The (010) surface of Pb3SnSe4 in C2/m (8.6 Å film) was studied in r2SCAN meta-GGA, where its average nearest-neighbor distance equals 2.818 angstrom, its slab thickness between the outermost nuclei equals 6.597 angstrom and its shortest interatomic contact equals 2.741 angstrom.
Within r²SCAN+rVV10, the (100) facet of rubidium potassium magnesium hydride (RbKMgH<sub>4</sub>) in I4mm (4.1 Å film) is found to have a conduction band minimum below the vacuum level of 0.42 eV.
Er2Si2O7 in C2/m was studied in r2SCAN meta-GGA (remark: doubtful: the cell isn't fully relaxed), where its mean atomic volume equals 12.9 Å³ per atom. In the lab, Er2Si2O7 (P21/c) shows a volume of 12.69 Å³/atom (diffraction).
A neutral B-on-Al antisite defect in niobium aluminum boride (Nb<sub>4</sub>AlB) in P4/mcc (24-atom cell) was studied in DFT-LDA, where its near-Fermi-level density of states (DOS, window half-width ≈ 0.4 eV) equals 0.596 states/eV per atom.
an intermetallic CoPt<sub>2</sub>Cu<sub>4</sub>(010) slab in Immm (5.4 Å film) was studied in DFT (PBEsol), where its E<sub>vac</sub> − E<sub>F</sub> equals 5.01 eV.
Sr2HgAsSb in Cmc21 was studied in r²SCAN+D3(BJ) (remark: doubtful: the gap is so narrow that the bands may be inverted), where its effective mass of electrons equals 0.07 m_0.
Within HSE06 hybrid DFT, substitutional Ga on the Si site in calcium platinum silicide (Ca<sub>3</sub>Pt<sub>4</sub>Si<sub>2</sub>) in C2/m (1 in 6) is found to have a near-Fermi-level density of states (DOS, window half-width ≈ 0.4 eV) of 0.381 states/eV per atom.
Within r2SCAN meta-GGA, F substituting for O (5-fold site) in RbLiCrO4 in P31c (4.17% F) is found to have a total spin moment per cell of 1 μ_B and a maximum local spin moment of 0.831 μ_B.
Within r²SCAN+rVV10, chromium pentafluoride in C2/c is found to have a calculated largest spacing between adjacent energy levels near the Fermi level of 1.111 eV and a calculated electronic gap between occupied and empty levels of 0.467 eV.
Within rev-vdW-DF2, an intermetallic La<sub>2</sub>Pd<sub>6</sub>Sn(10-10) slab in P-3m1 (9.9 Å film) is found to have a γ<sub>surf</sub> of 1.40 J m⁻².
Sc2AlP3 in C222 was studied in r²SCAN+rVV10, where its effective mass of electrons equals 2.08 m_0.
Within r²SCAN+D3(BJ), a neutral C vacancy in HgC<sub>4</sub>N<sub>2</sub>H<sub>4</sub>Br<sub>2</sub> in C2/m (26-atom cell) (remark: doubtful) is found to have a maximum local spin moment of 0.528 μ_B.
Within r2SCAN meta-GGA, TaNb<sub>2</sub>Si<sub>4</sub>Ge<sub>2</sub> in P1 is found to have a calculated bandgap of 0.00 eV.
A neutral Al-on-Ga antisite defect (site 4 of 4) in Ga<sub>2</sub>Al<sub>2</sub>AsSb<sub>3</sub> in Cm (48-atom cell) was studied in r2SCAN meta-GGA, where its mean outward displacement of first-shell atoms from the defect site equals 0.012 angstrom and its largest atomic shift in the host crystal equals 0.016 angstrom.
A neutral Sn-on-In antisite defect (site 1 of 2) in intermetallic Ba<sub>5</sub>In<sub>2</sub>Sn in Fmmm (32-atom cell) was studied in N12, where its near-Fermi-level density of states (DOS, window half-width ≈ 0.4 eV) equals 1.101 states/eV per atom.
Within HSE06 hybrid DFT, CaCoTeO<sub>5</sub> in C2/c is found to have a total magnetic moment per atom of 0.38 μB per atom.
GaAl<sub>4</sub>P<sub>2</sub>Sb<sub>2</sub>As in C2 was studied in r2SCAN meta-GGA, where its mean atomic volume equals 24.3 Å³ per atom.
lanthanum gold zinc germanide (LaAuZn<sub>2</sub>Ge) in I4mm was studied in r2SCAN meta-GGA, where its unit cell dimension a equals 4.260 angstrom and its unit cell dimension c equals 11.11 angstrom.
The (110) surface of Mg2Rh3In in P4/mmm (8.9 Å film) was studied in rev-vdW-DF2 (remark: doubtful: it includes the strain energy of another functional's geometry), where its γ<sub>surf</sub> equals 1.66 J m⁻².
A neutral Hf vacancy (site 2 of 3) in Sc3Hf5N8 in R-3m (32-atom cell) was studied in r2SCAN meta-GGA, where its near-Fermi-level density of states (DOS, window half-width ≈ 0.4 eV) equals 0.197 states/eV per atom.
A neutral Ni vacancy in palladium nickel silicide (PdNi<sub>2</sub>Si<sub>2</sub>) in P4/mbm (30-atom cell) was studied in DFT (PBEsol), where its near-Fermi-level density of states (DOS, window half-width ≈ 0.4 eV) equals 0.200 states/eV per atom.
A neutral Cu vacancy (site 1 of 3) in copper(III) oxide in Cmmm (30-atom cell, Cu-rich) was studied in GAM (remark: doubtful: it includes the strain energy of another functional's geometry), where its formation enthalpy equals 4.19 eV.
The (001) facet of platinum phosphide (Pt<sub>5</sub>P<sub>2</sub>) in C2/c (7.3 Å film) was studied in r2SCAN meta-GGA, where its average nearest-neighbor distance equals 2.260 angstrom, its slab thickness between the outermost nuclei equals 5.827 angstrom and its shortest interatomic contact equals 2.202 angstrom.
The (110) facet of barium tantalum oxide (Ba<sub>2</sub>Ta<sub>2</sub>O<sub>7</sub>) in C2/m (18.6 Å film) was studied in revTPSS (remark: doubtful: it includes the strain energy of another functional's geometry), where its γ<sub>surf</sub> equals 0.40 J m⁻².
Substitutional Mn on the Co site (site 3 of 3) in intermetallic Co<sub>5</sub>CuAl<sub>6</sub> in Cmmm (20% Mn) was studied in DFT (PBEsol), where its near-Fermi-level density of states (DOS, window half-width ≈ 0.4 eV) equals 0.581 states/eV per atom, its spin polarisation near the Fermi level equals 2.68 % and its maximum local spin moment equals 0.195 μ_B.
A neutral C vacancy (next to 3 Si and 1 W) in WSi2C3 in P3m1 (24-atom cell) was studied in r2SCAN meta-GGA, where its near-Fermi-level density of states (DOS, window half-width ≈ 0.4 eV) equals 0.346 states/eV per atom.
Within r2SCAN meta-GGA, a neutral Ge vacancy (9-fold site) in lanthanum rhodium germanide (LaRh<sub>6</sub>Ge<sub>4</sub>) in P-6m2 (33-atom cell, from the pure elements) is found to have a formation enthalpy of 3.93 eV.
Hf2TiSe6 in C2/m was studied in DFT-LDA, where its near-Fermi-level density of states (DOS, window half-width ≈ 0.4 eV) equals 0.242 states/eV per atom.
Within DFT (PBEsol), the (11-20) facet of lanthanum gold silicide (LaAuSi) in P-6m2 (8.6 Å film) is found to have a near-Fermi-level density of states (DOS, window half-width ≈ 0.2 eV) of 0.662 states/eV per atom.
Within HSE06 hybrid DFT, γ-Sr<sub>2</sub>GeSe<sub>4</sub> is found to have a calculated bandgap of 2.77 eV. Measurements on Sr2GeSe4 (Ama2) find a band gap of 2.0 eV (optical).
A neutral Se vacancy (site 1 of 3) in BaSe3 in Pc (32-atom cell) was studied in DFT (PBEsol), where its mean outward displacement of first-shell atoms from the defect site equals -0.643 angstrom and its largest atomic shift in the host crystal equals 0.833 angstrom.
Within rSCAN, Ge substituting for Sn (6-fold site) in CaSn2O4 in Imma (1 in 8) (remark: doubtful: it includes the strain energy of another functional's geometry) is found to have a substitutional energy of 0.16 eV.